Formula & Symmetry & System & Theory & Result & experiment \\
\hline
VFe5S8 & Pm, monoclinic & at 20 GPa & PBEsol & average DOS within approximately ±0.4 eV of the Fermi level 0.594 states/eV per atom & - \\
Nb3AlN2 & P63/mmc, hexagonal & -1% biaxial strain in the (0001) plane & r2SCAN+SOC & average volume per atom 13.0 Å3/atom & - \\
Cr2RuPt & Pmmm, orthorhombic & - & RPA@r2SCAN & formation energy -0.11 eV atom⁻¹ & - \\
KLaZr2O6 & P4/mmm, tetragonal & - & revTPSS & average volume per atom 14.2 Å3/atom & - \\
MnNi5Cu2 & I4/mmm & - & r2SCAN-L & calculated bandgap energy 0.00 eV & - \\
rock-salt GaTe & Fm-3m & - & PBEsol & average volume per atom 24.5 Å3/atom & GaTe (C2/m): volume 29.94 Å³/atom (diffraction) \\
Mn2FePtNi8 & Cm & - & PET-OMat-S (machine-learned potential) & shear modulus (VRH average) 92.97 GPa; E_Hill 238.3 GPa; Poisson's ratio (Hill) 0.282; polycrystalline longitudinal sound velocity 5.578 km/s; transverse sound velocity v_t of the polycrystalline aggregate 3.075 km/s; elastic-constant Debye temperature T_D 449.6 K & - \\
NiPd8In5 & Amm2 & - & PBEsol & average volume per atom 16.1 Å3/atom & - \\
Mg2PbF6 & P-31m & - & r2SCAN & shear modulus (VRH average) 31.37 GPa; E_Hill 82.85 GPa; elastic stiffness coefficient c11 128.8 GPa; elastic stiffness coefficient c12 61.88 GPa; elastic stiffness coefficient c13 58.32 GPa & - \\
NaClF & I4/mmm & - & HSE06 & formation energy -1.81 eV atom⁻¹ & - \\
LaGeTeO6 & P312, trigonal & - & SOGGA11 & average volume per atom 14.0 Å3/atom & - \\
CsMoSeO6 & P312, trigonal & - & PBEsol & formation energy -1.51 eV atom⁻¹ & - \\
Zn3SiGe2C3S3 & P31m, trigonal & P31m order with 33% unlike pairs & r2SCAN & energy measured from that of the P31m ordering with an unlike-pair fraction of 67% 6.226 meV/atom & - \\
La2Sc2HfZrPt4 & C222 & - & r2SCAN & maximum first-shell Pt–neighbour separation r_max 2.706 angstrom & - \\
VPO5 & P4/nmm & - & r2SCAN+D3(BJ) & average volume per atom 11.3 Å3/atom & VPO5 (Pnma): volume 11.87 Å³/atom (diffraction) \\
SnBrI & Pnma & - & vdW-DF2 & average volume per atom 40.1 Å3/atom & - \\